DFT results

We ran DFT (PBEsol) on a (010) slab of monoclinic InPt2Y (space group P21/m, no. 11) (film thickness 4.4 Å) (remark: doubtful) and found that its electronic density of states near the Fermi level (within about 0.2 eV) is 0.427 states/eV per atom. We ran HSE06 hybrid DFT on the (100) surface of CsRbSb2S4 (space group C2) (7.9 Å film) and found that its ionization potential is 4.5 eV. We ran DFT (PBEsol) on the (010) surface of Ba2CN2I2 (space group C2/m) (9.5 Å film) and found that its electron affinity (EA) is 1.8 eV. We ran DFT (PBEsol) on Pd15AuSn4 (space group P4/mmm) and found that its electronic density of states near the Fermi level (within about 0.4 eV) is 0.661 states/eV per atom. When trigonal Fe2ZrBa3O9 (space group P-3m1, no. 164) is calculated with PET-OMat-S (machine-learned potential), the single-crystal elastic constant C44 is 65.76 GPa and the Voigt-Reuss-Hill Poisson ratio ν_VRH is 0.249. We ran AM05+U on FeNiTi2O6 (space group R3) and found that its highest spin magnetic moment among all atomic sites is 3.730 μB. When triclinic Os2RuP12 (space group P-1, no. 2) is calculated with r2SCAN meta-GGA, the formation energy from the elements is -0.5 eV atom⁻¹. When a (010) slab of monoclinic Zn3CdSe2Te2 (space group Cm, no. 8) (film thickness 4.2 Å) is calculated with r2SCAN meta-GGA, the E_surf is 0.2 J/m². We ran mBEEF on a (11-20)-cut slab of SnPdSe2 (film thickness ~8 Å, plane indexed on the ordered lattice, Pb replacing the outermost Sn atoms) and found that its work function Φ is 4.4 eV. We ran r2SCAN meta-GGA on FeCo6Ni2 (space group C2/m) and found that its volumetric mass density is 8.999 g/cc, its avg. NN distance r_NN is 2.455 Å, its lattice constant a is 12.83 Å, its b is 2.487 Å, its c-axis lattice parameter is 7.415 Å and its cell angle beta (conventional cell) is 124.7 deg. We ran PET-OMat-S (machine-learned potential) on a (010) slab of monoclinic Al2GaSb3 (space group Cc, no. 9) (film thickness 19.5 Å) and found that its E_surf is 0.5 J/m². When monoclinic V5TaC4 (space group C2/m, no. 12) is calculated with MACE-MPA-0 (machine-learned potential), the formation energy from the elements is -0.5 eV atom⁻¹. We ran rVV10 on Fe substituting for Mn in MnCoO4 (space group C2/m) (1 in 6) (remark: doubtful: the moment doesn't fit the electron count, so bands are partly filled on this k-mesh) and found that its electronic density of states near the Fermi level (within about 0.4 eV) is 0.551 states/eV per atom, its near-E_F spin polarization is 40.43 %, its M_tot per cell is 12.87 μB and its highest spin magnetic moment among all atomic sites is 2.498 μB. When tetragonal NiMo4Ta5 (space group P4/mmm, no. 123) is calculated with r2SCAN meta-GGA, the cell volume per atom is 16 Å^3/atom. When the (110) surface of Ti3NbRu4 (space group P4/mmm) (4.3 Å film) is calculated with HSE06 hybrid DFT, the calculated E_gap is 0.0 eV. We ran HISS on a (100) slab of monoclinic Ir8Fe3 (space group C2/m, no. 12) (film thickness 8.1 Å) (remark: doubtful) and found that its work function Φ is 4.9 eV. We ran PBEsol+D3 on monoclinic InAl2Cu4BS8 (space group C2, no. 5) and found that its cell volume per atom is 17 Å^3/atom. When tetragonal HgZnCdMgS4 (space group I-4, no. 82) is calculated with DFT (PBEsol) (remark: doubtful), the low-frequency dielectric constant is 11. We ran optPBE-vdW on hexagonal Ag6Y2Ca (space group P6/mmm, no. 191) and found that its electronic density of states near the Fermi level (within about 0.2 eV) is 0.625 states/eV per atom. When Ba3SrNb2O9 (space group P-3m1) is calculated with PBE0, the calculated largest E_g near the Fermi energy is 5.325 eV and the calculated HOMO-LUMO gap is 5.325 eV. When a (10-10) slab of trigonal Sn6Cu4AuCo (space group P-3m1, no. 164) (film thickness 7.1 Å) is calculated with MACE-MPA-0 (machine-learned potential), the E_surf is 0.7 J/m². When orthorhombic Al2CuAgSe4 (space group Amm2, no. 38) is calculated with TASK, the m_h* (harmonic average over directions) is 0.745 m₀. When monoclinic ZrLaTe3 (space group C2/m, no. 12) is calculated with r2SCAN+SOC (remark: doubtful: it includes the strain energy of another functional's geometry), the formation energy from the elements is -1.4 eV atom⁻¹. When an As dopant on a N site (AsN) in pyrite-type GeN2 (6.25% As-doped) is calculated with HSE06 hybrid DFT, the lattice constant a is 4.781 Å, the average distance from the impurity site to its closest neighbour is 1.769 Å and the atomic volume change ΔΩ/Ω_0 is 8.188 %. We ran DFT (PBEsol) on a Fe dopant on a Cu site (FeCu) (site 2 of 2) in triclinic CuSrBa (space group P1, no. 1) (substitution level 1/12) (remark: doubtful: the moment doesn't fit the electron count, so bands are partly filled on this k-mesh) and found that its M_tot per cell is 1.167 μB and its highest spin magnetic moment among all atomic sites is 2.237 μB. When a 2D sheet of orthorhombic PuBr3 (plutonium tribromide) (space group Cmcm, no. 63) (2 ML) is calculated with r2SCAN+D3(BJ), the electron affinity (EA) is 5.4 eV. We ran SG4 on a (110) slab of orthorhombic Sn4Zn (space group Ccce, no. 68) (film thickness 11.3 Å) and found that its calculated E_gap is 0.0 eV. When undoped MgMoO4 (C2/m) is measured, the band gap is 4.97 eV (single crystal, optical absorption edge). When In substituting for Mg in wolframite-type MgMoO4 (space group P2/c) (1 in 4) is calculated with HSE06 hybrid DFT, the calculated largest E_g near the Fermi energy is 2.584 eV, the calculated HOMO-LUMO gap is 0.912 eV, the M_tot per cell is 0.982 μB and the highest spin magnetic moment among all atomic sites is 0.717 μB. When a neutral Sb-on-Sc antisite (10-fold site) in Sc2Ni2BiSb (space group R3m) (24-atom cell) is calculated with DFT (PBEsol), the calculated largest E_g near the Fermi energy is 0.241 eV and the calculated HOMO-LUMO gap is 0.241 eV. When tetragonal Al2RhIr3W2 (space group I4mm, no. 107) is calculated with r2SCAN meta-GGA, the cell volume per atom is 14 Å^3/atom. When a neutral vacancy on the Cd sublattice (VCd) in trigonal CdPb2Te3 (space group P-3m1, no. 164) (24 atoms per supercell) is calculated with DFT-LDA, the calculated HOMO-LUMO gap is 0.000 eV. We ran SCAN+rVV10 on tetragonal Mn10B4GaGe (space group I422, no. 97) (remark: doubtful: it includes the strain energy of another functional's geometry) and found that its enthalpy of mixing ΔH_mix from the I4/mcm end members Mn5B2Ga and Mn5B2Ge is -0.960 meV per atom.